Q: What does r2SCAN+rVV10 shifted to the HSE06 gap give for HfRuI6 (P-31m, no. 162)?
A: The refractive index at long wavelengths is 2.40, the electronic permittivity is 5.75, the refractive index at 589 nm is 2.59, the birefringence at long wavelengths is 0.259, the birefringence at 589 nm is 0.373 and the onset of direct absorption at 1 per μm is 2.73 eV.

Task: estimate the r2SCAN shifted to the HSE06 gap result for FrBrF2 (R-3m, no. 166).
Answer: refractive index at long wavelengths 1.53, electronic permittivity 2.34, refractive index at 589 nm 1.55, birefringence at long wavelengths 0.258, birefringence at 589 nm 0.279 and Abbe number 43

Q: What does r2SCAN shifted to the HSE06 gap give for Ba2CaCuGa2F14 (C2/c, no. 15)?
A: The refractive index at long wavelengths is 1.47, the electronic permittivity is 2.15, the refractive index at 589 nm is 1.47, the birefringence at long wavelengths is 0.011, the birefringence at 589 nm is 0.012 and the Abbe number is 120.

Task: estimate the r2SCAN shifted to the HSE06 gap with spin–orbit coupling result for BiMgSe2I (C2/m, no. 12).
Answer: refractive index at long wavelengths 2.99, electronic permittivity 8.93, refractive index at 589 nm 3.59, birefringence at long wavelengths 0.346, birefringence at 589 nm 0.620 and onset of direct absorption at 1 per μm 1.79 eV

Q: What does r2SCAN+rVV10 shifted to the HSE06 gap give for Cs2NbBr6 (Fm-3m)?
A: The refractive index at long wavelengths is 2.08, the electronic permittivity is 4.31, the refractive index at 589 nm is 1.80, the onset of direct absorption at 1 per μm is 1.59 eV, the computed onset above band gap is 0.16 eV and the onset of direct absorption at 10 per μm is 1.59 eV.

Task: estimate the r2SCAN shifted to the HSE06 gap result for RbBaPO4 (Pnma, no. 62).
Answer: refractive index at long wavelengths 1.67, electronic permittivity 2.79, refractive index at 589 nm 1.69, birefringence at long wavelengths 0.006, birefringence at 589 nm 0.006 and Abbe number 69

Q: What does r2SCAN+rVV10 shifted to the HSE06 gap give for KCdCl3 (Pnma, no. 62)?
A: The refractive index at long wavelengths is 1.76, the electronic permittivity is 3.10, the refractive index at 589 nm is 1.79, the birefringence at long wavelengths is 0.019, the birefringence at 589 nm is 0.020 and the Abbe number is 40.
In experiments on it, the refractive index is 1.708 (powder, at 589 nm, middle principal value, grain immersion in white light).

Q: What does r2SCAN+U+rVV10 shifted to the HSE06 gap give for Rb2VCl6 (Immm, no. 71)?
A: The refractive index at long wavelengths is 1.90, the electronic permittivity is 3.60, the refractive index at 589 nm is 2.00, the birefringence at long wavelengths is 0.054, the birefringence at 589 nm is 0.075 and the onset of direct absorption at 1 per μm is 2.70 eV.

Task: estimate the r2SCAN shifted to the HSE06 gap result for Ce3WN6 (Cmc21, no. 36).
Answer: refractive index at long wavelengths 2.94, electronic permittivity 8.66, refractive index at 589 nm 3.37, birefringence at long wavelengths 0.078, birefringence at 589 nm 0.093 and onset of direct absorption at 1 per μm 2.55 eV

Task: estimate the r2SCAN+U shifted to the HSE06 gap result for CsMnTiOF5 (Imma).
Answer: refractive index at long wavelengths 1.66, electronic permittivity 2.75, refractive index at 589 nm 1.70, birefringence at long wavelengths 0.245, birefringence at 589 nm 0.290 and Abbe number 23

Q: What does r2SCAN shifted to the HSE06 gap give for YZn3As3 (Ama2, no. 40)?
A: The refractive index at long wavelengths is 3.49, the electronic permittivity is 12.2, the refractive index at 589 nm is 4.56, the birefringence at long wavelengths is 0.031, the birefringence at 589 nm is 0.556 and the onset of direct absorption at 1 per μm is 1.82 eV.

Task: estimate the r2SCAN+rVV10 shifted to the HSE06 gap result for C20H30MnN16O4S2 (P-1, no. 2).
Answer: refractive index at long wavelengths 1.66, electronic permittivity 2.75, refractive index at 589 nm 1.68, birefringence at long wavelengths 0.194, birefringence at 589 nm 0.209 and Abbe number 40

Q: What does r2SCAN+U shifted to the HSE06 gap give for Tl3Co(NO2)6 (Fm-3, no. 202)?
A: The refractive index at long wavelengths is 2.02, the electronic permittivity is 4.10, the refractive index at 589 nm is 2.14, the Abbe number is 10, the onset of direct absorption at 1 per μm is 3.08 eV and the computed onset above band gap is 0.17 eV.

Task: estimate the r2SCAN shifted to the HSE06 gap result for Sr2TbPaO6 (P21/c).
Answer: refractive index at long wavelengths 1.89, electronic permittivity 3.59, refractive index at 589 nm 1.92, birefringence at long wavelengths 0.018, birefringence at 589 nm 0.019 and Abbe number 47

Q: What does r2SCAN+rVV10 shifted to the HSE06 gap give for CsRbNaCl3 (P21/m)?
A: The refractive index at long wavelengths is 1.57, the electronic permittivity is 2.48, the refractive index at 589 nm is 1.59, the birefringence at long wavelengths is 0.007, the birefringence at 589 nm is 0.008 and the Abbe number is 49.

Q: What does r2SCAN+U shifted to the HSE06 gap give for Sr4MnRe2O12 (R-3m)?
A: The refractive index at long wavelengths is 2.40, the electronic permittivity is 5.74, the refractive index at 589 nm is 2.08, the birefringence at long wavelengths is 0.105, the birefringence at 589 nm is 0.513 and the onset of direct absorption at 1 per μm is 1.60 eV.